Calculated properties

Compound	Space group	Case	expt.	Functional	Remark	net magnetic moment μ [μB/atom]
FeB-type MnB	Pnma	-0.75% uniaxial strain along [010]	unstrained MnB (Pnma): saturation moment per atom = 0.9182 μB (powder, magnetometry)	PBEsol	-	0.88
AgFe₂SbTe₄	Aem2	(001)-plane biaxial strain: +1.2%	-	r2SCAN	doubtful: it relaxed to a cell whose proportions differ from the given one's by over 8%	0.01
FeCo6Pt7	C2/m	+3% biaxial strain in the (001) plane	-	LDA	-	1.15
C₁₄H₂₀MnN₂O₁₀	P-1	-	-	r2SCAN	-	0.11
Pt₂PdNi₄	C2/m	magnetic ordering: ferromagnetic	-	PBEsol	-	0.53
μ-Nb₆Co₇	R-3m	-	-	MS1	-	0.66
Ir₂CoAl₄	P4/mmm	-	-	r2SCAN	-	0.09
fcc nickel	-	(110)-plane biaxial strain: +1.5%	unstrained Ni (Fm-3m): saturation moment per atom = 0.6 μB (bulk value)	PBEsol	-	0.61
MnCr6Al6	Immm	on the lattice of MnCr6Ga6	-	PBEsol+SOC	doubtful	0.30
PtNi4	I4/mmm	spins alternating (100) planes	-	PBEsol+SOC	doubtful: a label or description may not fit the structure that was computed	0.00
FeCoPt	P6₃/mmc	-	-	PBEsol	-	1.62
SrMg2NiF8	P2/m	-	-	SOGGA	-	0.17
RbFeGaF6	P312	+3.6% shear strain between [0001] and [1-100]	-	LDA+U	-	0.44
NpAsTe	P4/nmm	-	-	r2SCAN	-	1.18
bismuth manganese trioxide	R3m	-	BiMnO3 (monoclinic distorted perovskite, C2/c): saturation moment per atom = 0.784 μB (magnetization)	optB88-vdW	-	0.80
TiPd₆Ge₆	P6/mmm	-	-	HSE06	-	0.13
IrAgCoCu	P3m1	constrained to the IrRhCoCu lattice	-	PBEsol	-	0.50
UCo₂Ge₂	P4/mmm	-	-	r2SCAN+SOC	doubtful	0.02
orthorhombic copper metagermanate	-	[001]–[100] shear strain: +3%	-	r2SCAN+D3(BJ)	-	0.20
VSnO₄	I4₁md	↑↑↓↓ spin order	-	PBEsol+U	-	0.00
Sr₂ZrRuO₆	Fm-3m	-	-	PBEsol+SOC	-	0.20
orthorhombic lanthanum orthochromite	-	-	-	HSE06	not the ground state	0.60
CrNi₆Si	P4/mmm	-	-	PBEsol+SOC	-	0.23
Hf3Co4Ga	P4/mmm	-	-	PBEsol+SOC	-	0.18
Ti₂ZrCo₃	P4/mmm	constrained to the Hf₂ZrCo₃ lattice	-	r2SCAN	doubtful	0.47
W3VS7Te	P3m1	spins ferromagnetic	-	r2SCAN+D3(BJ)	-	0.08
Pb₃RuFe₂O₉	P4/mmm	-	-	r2SCAN	-	0.73
Rb₂AgHoF₆	P4/mcc	-	-	mBEEF	-	0.40
Mg₆MnAs₂	P-62m	-1.5% axial strain in the [0001] direction	-	LDA	-	0.38
LuMn2Sn2	I4/mmm	-	-	SCAN+rVV10	not the ground state	0.00
IrCoAl₂	P4/mmm	-	-	SCAN	-	0.11
EuFCl	P4/nmm	-	-	r2SCANh	-	2.33